Computed values

We ran r²SCAN on Ga$_{4}$AlB$_{3}$N$_{8}$ [Pmm2] and found that its volume per atom is 9.1 A^3/atom. We ran r²SCAN on α-cadmium diphosphide (at 4 GPa) and found that its volume per atom is 22.1 A^3/atom. Measurements on CdP2 (Pna21) at ambient pressure find a volume of 23.07 Å³/atom (diffraction). We ran PET-OMat-S (machine-learned potential) on WCo$_{4}$Ga$_{3}$ [P4/mmm] and found that its volume per atom is 12.2 A^3/atom. We ran r²SCAN+D3(BJ) on SiBr3At [Pmn21] and found that its volume per atom is 38.0 A^3/atom.